Compound	Symmetry	Case	Method	Remark	Result	measured
TiTa8AlC6	P-6m2	+2.4% biaxial strain in the (0001) plane	DFT (PBEsol)	-	magnetization M 0.00 Bohr magnetons per atom	-
Sb2O5	Cmmm	-	DFT (PBEsol)	-	calculated band-gap energy 0.00 eV	Sb2O5 (phase not stated): band gap 3.0 eV (anodic passive film on the metal)
GaAl2BN4	Amm2	-	MACE-MPA-0+D3(BJ) (machine-learned potential)	without LO-TO splitting	ω_max(Γ) 1118 cm⁻¹	-
K2LiSbI6	Fm-3m	-	DFT-LDA	doubtful	directional harmonic mean hole mass ⟨1/m_h*⟩⁻¹ 0.719 m_e	-
W3ReO12	Im-3m	-	PET-OMAD-S (machine-learned potential)	-	Hill-averaged shear modulus G_H 124.7 GPa; Hill-averaged Young's modulus 318.5 GPa; ν_H 0.277; polycrystalline longitudinal sound velocity 7.556 km s⁻¹; v_t (polycrystal) 4.199 km s⁻¹; θ_D^el 582.8 K	-
MgCd2ZnO4	Pm	-1.6% biaxial strain in the (100) plane	DFT (PBEsol)	-	mean atomic volume 13.7 Å³/atom	-
InGa6AlN8	P-42m	-1.2% biaxial strain in the (001) plane	DFT (PBE)	-	mean atomic volume 12.0 Å³/atom	-
AuAlAsCl	R3m	-	PBEsol+D3(BJ)	-	average electron effective mass 0.20 m_e	-
θ-Al2O3	C2/m	+4.5% uniaxial strain along [010]	DFT (PBE)	-	mean atomic volume 9.9 Å³/atom	unstrained Al2O3 (C2/m): volume 9.37 Å³/atom (diffraction)
Ge3Si3N8	P-6	-3% biaxial strain in the (0001) plane	LAK	-	directional harmonic mean hole mass ⟨1/m_h*⟩⁻¹ 1.320 m_e	-
Tl	P63/mmc	-1% biaxial strain in the (0001) plane	DFT (PBE)	doubtful	strain energy E_s 1.004 meV atom⁻¹	-
PtNi3Si4	R3	-	DFT (PBE)	doubtful: it includes the strain energy of another functional's geometry	heat of formation -0.34 eV/atom	-
LiZn	I4_1/amd	-	DFT (PBE)	-	electronic density of states near the Fermi level (within about 0.4 eV) 0.305 states/eV per atom	-
In2GaScN4	Pm	on the lattice of In2GaAlN4	DFT (PBEsol)	-	average electron effective mass 0.19 m_e	-
YIn4N5	Immm	on the lattice of YSc4N5	DFT (PBE)	-	average nearest-neighbor distance ⟨d_NN⟩ 2.277 angstrom; mean distance d_avg of the 6 nearest atoms from the In site 2.293 angstrom	-
Ba2C	R-3m	-	PET-OMAD-S (machine-learned potential)	doubtful: it includes the strain energy of another functional's geometry	heat of formation 0.55 eV/atom	-